| Compound | Symmetry | Case | Functional | Remark | Volume per atom [A^3/atom] | lab value |
|---|---|---|---|---|---|---|
| hexagonal Au1 In1 Sn2 | P-6m2 | - | DFT-PBEsol | - | 25.4 | - |
| AuPd4In3 | P-6m2 | at 5 GPa | SevenNet-l3i5 (machine-learned potential) | - | 18.3 | - |
| zinc-blende BP | - | - | DFT (LDA) | - | 11.5 | volume 11.77 Å³/atom (diffraction) |
| orthorhombic Hf2 O6 Zr1 | C222 | - | DFT-PBEsol | - | 24.6 | - |
| hexagonal Re1 S1 Se1 | P63mc | - | r²SCAN+rVV10 | doubtful: it relaxed to a cell whose proportions differ from the given one's by over 8% | 19.6 | - |
| Au3In4Sn2 | P-3m1 | P-3m1 order with 67% unlike pairs | DFT (r2SCAN) | - | 24.2 | - |
| bronze-phase TiO2 | - | - | Buckingham (force field) | - | 11.9 | TiO2 (P42/mnm): volume 10.40 Å³/atom (diffraction) |
| In3GaP4 | Cm | +0.5% uniaxial strain along [001] | DFT-PBEsol | - | 24.1 | - |
| tetragonal N1 Nb1 | I41md | (001) in-plane biaxial strain of -1.5% | PET-OMAD-S (machine-learned potential) | - | 10.4 | unstrained N1 Nb1 (Fm-3m): volume 10.52 Å³/atom (diffraction) |
| monoclinic Pd3 Pt1 Si8 Ti4 | Pm | - | DFT-PBE | - | 14.8 | - |
| monoclinic O4 Si1 Ti1 | C2 | (001) in-plane biaxial strain of +1% | DFT-PBE | - | 21.3 | - |
| tetragonal Gd1 Hg1 In1 Na1 | P4/nmm | - | DFT-PBE | - | 26.1 | - |
| SnGeTe2 | R-3m | +1% uniaxial strain along [11-20] | DFT-PBEsol | - | 28.5 | - |
| trigonal N2 Si1 Zn1 | P3m1 | - | PBE+D3(BJ) | - | 10.5 | - |
| rhombohedral Ag1 P2 V1 | R-3m | - | DFT-PBEsol | - | 14.7 | - |
| tetragonal Ba1 Bi1 Na1 O6 Zr1 | P4/nmm | [110] axis strained uniaxially by -1% | DFT-PBE | - | 14.8 | - |
| CaPbTi2O6 | Pmm2 | - | DFT-PBEsol | - | 12.6 | - |
| cubic Fe1 Pd1 | Pm-3m | pressure: 4.5 GPa | DFT (r2SCAN) | not the ground state | 13.7 | - |
| rhombohedral ordered In0.5Ga0.5As0.5Sb0.5 | R3m | - | MACE-MPA-0 (machine-learned potential) | - | 29.7 | - |
| monoclinic Pt1 S4 Zr1 | P2/m | [010] axis strained uniaxially by +1.5% | PET-MAD-S 1.6+D3(BJ) (machine-learned potential) | - | 20.9 | - |
| BaGa2B2 | I4/mmm | - | PET-OMat-S (machine-learned potential) | - | 17.6 | - |
| hexagonal ordered Mg0.5Zn0.5 | P63/mmc | (0001) in-plane biaxial strain of +2% | DFT-PBEsol | - | 17.8 | - |
| trigonal C1 Si1 | P3m1 | - | DFT-PBE | - | 10.5 | C1 Si1 (24-layer polytype, R3m): volume 10.37 Å³/atom (diffraction) |
| orthorhombic ordered PdGe0.5Si0.5 | Pmn21 | (100) in-plane biaxial strain of -1% | PET-OMat-S (machine-learned potential) | - | 15.8 | - |
| orthorhombic LiCuVO4 | - | - | MACE-MPA-0 (machine-learned potential) | - | 10.8 | volume 10.26 Å³/atom (diffraction) |
| monoclinic Ge1 Ni3 Pt1 Si3 | Pm | - | rVV10 | - | 13.8 | - |
| rhombohedral C1 Cl12 In7 | R-3 | - | DFT-PBE | - | 27.4 | - |
| Pb3ZrTi2O9 | Pmm2 | +1% biaxial strain in the (100) plane | PET-MAD-S 1.6 (machine-learned potential) | - | 13.7 | - |
| orthorhombic PtSi | Pnma | -3% biaxial strain in the (001) plane | PET-OMat-S (machine-learned potential) | - | 14.9 | unstrained PtSi (Pnma): volume 14.95 Å³/atom (diffraction) |
| orthorhombic ordered In0.75Al0.25Sb | Pmm2 | - | PET-OMat-S (machine-learned potential) | - | 34.8 | - |
| orthorhombic ordered Mg0.4Cd0.2Zn0.4Te | Imm2 | - | PET-MAD-S 1.6+D3(BJ) (machine-learned potential) | - | 31.2 | - |
| β′-AgZn | Pm-3m | - | MS2 | - | 15.2 | volume 15.72 Å³/atom (diffraction) |